Task: estimate the hybrid DFT (HSE06) result for In2Ge2S7 [Fd-3m].
Answer: lowest zone-centre optic mode frequency (negative when imaginary) -66.43 cm-1

Q: What does r2SCAN+D3(BJ) give for magnesium gallium selenide [R-3m] (in the unit cell of MgAl2Se4)?
A: The lowest zone-centre optic mode frequency (negative when imaginary) is 35.80 cm-1.

Q: What does DFT (r2SCAN) give for KSrP [R-3m]?
A: The lowest zone-centre optic mode frequency (negative when imaginary) is 81.08 cm-1, the lattice thermal conductivity at 300 K, averaged over x, y and z is 2.171 W/(m·K), the κL (⊥ c, 300 K) is 1.926 W/(m·K), the κL,c(300 K) is 2.662 W/(m·K) and the orientation-averaged phonon thermal conductivity at 300 K for isotopically pure material is 2.177 W/(m·K).

Task: estimate the GAM result for Ba2AuBi [Fm-3m].
Answer: lowest zone-centre optic mode frequency (negative when imaginary) 41.69 cm-1

Task: estimate the SevenNet-l3i5 (machine-learned potential) result for W3Te [Pm-3n].
Answer: lowest zone-centre optic mode frequency (negative when imaginary) -45.89 cm-1

Q: What does SevenNet-l3i5+D3(BJ) (machine-learned potential) give for Cu2ZnGeS3Te [Cm] (+3% shear deformation between [001] and [010])?
A: The lowest zone-centre optic mode frequency (negative when imaginary) is 59.51 cm-1.

Task: estimate the DFT (r2SCAN) result for PbSiGe2 [C2/m] (+3% uniaxial strain along [010], other dimensions held).
Answer: lowest zone-centre optic mode frequency (negative when imaginary) 35.70 cm-1

Task: estimate the DFT (PBEsol) result for Ti2CoAl3 [R-3m] (at 4 GPa).
Answer: lowest zone-centre optic mode frequency (negative when imaginary) 110.1 cm-1

Q: What does PET-OMAD-S (machine-learned potential) give for BaPbIn2N2 [Imma]?
A: The lowest zone-centre optic mode frequency (negative when imaginary) is -216.0 cm-1.

Task: estimate the DFT (PBEsol) result for gallium niobate [F-43m].
Answer: lowest zone-centre optic mode frequency (negative when imaginary) 24.67 cm-1, ε∞ (isotropic average) 2.443, n∞ (orientational average) 1.563 and signed birefringence (nε − nω) 0.000

Q: What does PET-OMat-S (machine-learned potential) give for Cu2Si [Fm-3m]?
A: The lowest zone-centre optic mode frequency (negative when imaginary) is 160.0 cm-1.

Q: What does MACE-MPA-0 (machine-learned potential) give for zincblende gallium antimonide (+6.75% shear deformation between [110] and [001])?
A: The lowest zone-centre optic mode frequency (negative when imaginary) is 194.4 cm-1.

Task: estimate the DFT (PBEsol) result for SrCu3 [R-3m].
Answer: lowest zone-centre optic mode frequency (negative when imaginary) 67.81 cm-1, ρab (phonon-limited, 300 K) 7.340 μΩ-cm, e-ph resistivity at 300 K (I ∥ c) 38.10 μΩ-cm, λ 0.275 and mean free path of electrons at 300 K 14.10 nm

Q: What does DFT (PBEsol) give for barium triselenide [P-421m] (uniaxial [100] strain of +1.2%)?
A: The lowest zone-centre optic mode frequency (negative when imaginary) is 58.00 cm-1, the lattice thermal conductivity at 300 K, averaged over x, y and z is 1.085 W/(m·K), the κL (⊥ c, 300 K) is 1.081 W/(m·K), the κL,c(300 K) is 1.093 W/(m·K) and the orientation-averaged phonon thermal conductivity at 300 K for isotopically pure material is 1.092 W/(m·K).
As measured, unstrained BaSe3 (P-421m) has a thermal conductivity of 1.07 W/(m K) (polycrystal, 295 K, total thermal conductivity of a semiconductor).

Task: estimate the PET-OMat-S+D3(BJ) (machine-learned potential) result for ScInAl2N4 [R-3m].
Answer: lowest zone-centre optic mode frequency (negative when imaginary) 114.2 cm-1, lattice thermal conductivity at 300 K, averaged over x, y and z 11.53 W/(m·K), κL (⊥ c, 300 K) 12.92 W/(m·K), κL,c(300 K) 8.758 W/(m·K) and orientation-averaged phonon thermal conductivity at 300 K for isotopically pure material 11.54 W/(m·K)

Q: What does DFT (r2SCAN) give for Fr2AuCl5 [P4/mmm] (remark: doubtful: it relaxed to a cell whose proportions differ from the given one's by over 8%)?
A: The lowest zone-centre optic mode frequency (negative when imaginary) is 23.99 cm-1.

Task: estimate the DFT (r2SCAN) result for TiRh2Ge2 [I4/mmm] (+1% (001) biaxial strain).
Answer: lowest zone-centre optic mode frequency (negative when imaginary) 66.16 cm-1

Task: estimate the PET-OMat-S+D3(BJ) (machine-learned potential) result for Sc2InAlN4 [R-3m].
Answer: lowest zone-centre optic mode frequency (negative when imaginary) 117.3 cm-1

Task: estimate the DFT (PBEsol) result for LaZrPd2Sb2 [P-3m1].
Answer: lowest zone-centre optic mode frequency (negative when imaginary) 52.65 cm-1, ρab (phonon-limited, 300 K) 96.35 μΩ-cm, e-ph resistivity at 300 K (I ∥ c) 99.01 μΩ-cm, λ 0.522 and mean free path of electrons at 300 K 2.690 nm

Task: estimate the DFT (r2SCAN) result for SiO2 [C2] (-2.4% biaxial strain in the (010) plane).
Answer: lowest zone-centre optic mode frequency (negative when imaginary) 40.14 cm-1

Task: estimate the hybrid DFT (HSE06) result for palladium ditelluride [P-3m1] (uniaxial [0001] strain of -2.25%).
Answer: lowest zone-centre optic mode frequency (negative when imaginary) 54.93 cm-1

Q: What does DFT (r2SCAN) give for Ba3B2Ti3O12 [P-62m] (+1.6% biaxial strain in (0001), no Poisson relaxation)?
A: The lowest zone-centre optic mode frequency (negative when imaginary) is -168.3 cm-1, the ε∞ (isotropic average) is 4.560, the n∞ (orientational average) is 2.135 and the signed birefringence (nε − nω) is 0.177.

Task: estimate the DFT (LDA) result for Rb4Se3S [P3m1].
Answer: lowest zone-centre optic mode frequency (negative when imaginary) 40.85 cm-1

Q: What does SevenNet-l3i5 (machine-learned potential) give for MnCo2Pt [P4/mmm]?
A: The lowest zone-centre optic mode frequency (negative when imaginary) is 49.30 cm-1.